Simulation summary

Calculations on Sc4CuAu3 in Im-3m with PET-MAD-S 1.6 (machine-learned potential) yield an elastic Debye temperature of 262.3 K.
Calculations on zincblende zinc selenide (P = 1 GPa) with PBEsol yield a bulk modulus of 70 GPa. Experiment gives ZnSe (F-43m) at ambient pressure a bulk modulus of 59 GPa (polycrystal, 298 K).
With PET-OMAD-S (machine-learned potential), we obtain for Cd2SeTe in R3m a volume of 31.1 Å³/atom.
Calculations on TiAl (titanium aluminide) in Pnma (cell parameters taken from TiSi) with PBEsol yield a mean distance to the nearest neighbour of 2.488 Å and a mean distance from the Al site to its 9 nearest neighbours of 2.562 Å.
With PBEsol, we obtain for B3 aluminum phosphide a Poisson's ratio (Hill average) of 0.275, a Vickers hardness (empirical estimate) of 6.949 GPa, a longitudinal speed of sound in a polycrystal of 7.931 km/s, a transverse speed of sound in a polycrystal of 4.422 km/s and an elastic Debye temperature of 536.1 K. Measurements on it find a microindentation hardness of 5.5 GPa and a Debye temperature of 687 K (300 K).
Calculations on Cu in Fm-3m (+1.6% biaxial strain in the (001) plane, other dimensions held) with PBEsol yield a resistivity times mean free path, ρλ (in the basal plane) of 6.639 10⁻¹⁶ Ω m², a resistivity times mean free path, ρλ (along c) of 6.695 10⁻¹⁶ Ω m², an energy relative to the unstrained cell of 5.981 meV/atom and a mean in-plane stress, positive in tension of 5.087 GPa.
Calculations on NiRu in R-3m with optB88-vdW yield a volume of 12.5 Å³/atom.
Calculations on Cd2SSe in P-4m2 ((001) in-plane biaxial strain of -2.4%, no out-of-plane cell relaxation) with WC yield a hole mass (harmonic mean over directions) of 0.184 m_e.
With HSE06@PBE, we obtain for calcite calcium carbonate in R-3c (P = 10 GPa) a calculated smallest direct gap of 7.466 eV.
With PBE+D3(BJ), we obtain for c-boron nitride (under biaxial strain of +1% in the (001) plane) a calculated band gap of 4.20 eV. In the lab, unstrained BN (cubic (zincblende), F-43m) shows a band gap of 6.0 eV (indirect).
Calculations on bcc niobium with AM05 yield a density of states within about 0.4 eV of the Fermi level of 1.341 states/eV per atom.
With r2SCAN, we obtain for TiNbRu2 in P4/mmm a density of states within about 0.2 eV of the Fermi level of 0.690 states/eV per atom, a mean Fermi velocity of 3.699 10⁵ m/s, a Drude plasma energy (mean over directions) of 4.695 eV, a Drude plasma energy (in the basal plane) of 5.051 eV, a Drude plasma energy (along c) of 3.887 eV and a resistivity times mean free path, ρλ (mean over directions) of 10.78 10⁻¹⁶ Ω m².
Calculations on zincblende zinc telluride with LDA yield a longitudinal speed of sound in a polycrystal of 3.918 km/s, a transverse speed of sound in a polycrystal of 2.110 km/s and an elastic Debye temperature of 233.5 K. Measurements on ZnTe (F-43m) find a longitudinal speed of sound of 3.8 km/s (298 K) and a Debye temperature of 220 K (from elastic constants, from measured elastic constants).
Calculations on PbCl2 (lead chloride) in Fm-3m with TASK yield a calculated band gap of 5.00 eV. In experiments on PbCl2 (orthorhombic, Pnma), the band gap is 4.88 eV (298 K).
Calculations on HfZrN2 in P4/nmm with SevenNet-0 (machine-learned potential) (remark: without LO-TO splitting) yield a highest zone-center phonon frequency of 457 cm-1.
With r2SCAN, we obtain for BaAlGeH in P3m1 a volume of 21.5 Å³/atom. Measurements on it find a volume of 21.32 Å³/atom (300 K, diffraction).